Calculated properties

Q: What does r²SCAN give for KCu2TaSe4 in Ama2, No. 40 ((010) plane strained biaxially by +2%, remaining dimensions unchanged)?
A: The calculated min. direct gap is 1.995 eV.

Task: estimate the HSE06@PBE result for Y2CaS4 in Fd-3m.
Answer: calculated min. direct gap 3.636 eV

Q: What does AM05 give for O3-NaScO2?
A: The calculated min. direct gap is 4.733 eV.

Measurements on Ga3AlN4 (alloy, P63mc) find a band gap of 3.95 eV (film, 106 nm, 300 K, spectroscopic ellipsometry).
Task: estimate the GW (G0W0 from PBEsol) result for Ga3AlN4 in P3m1 (+0.8% uniaxial strain along [0001]).
Answer: calculated min. direct gap 3.535 eV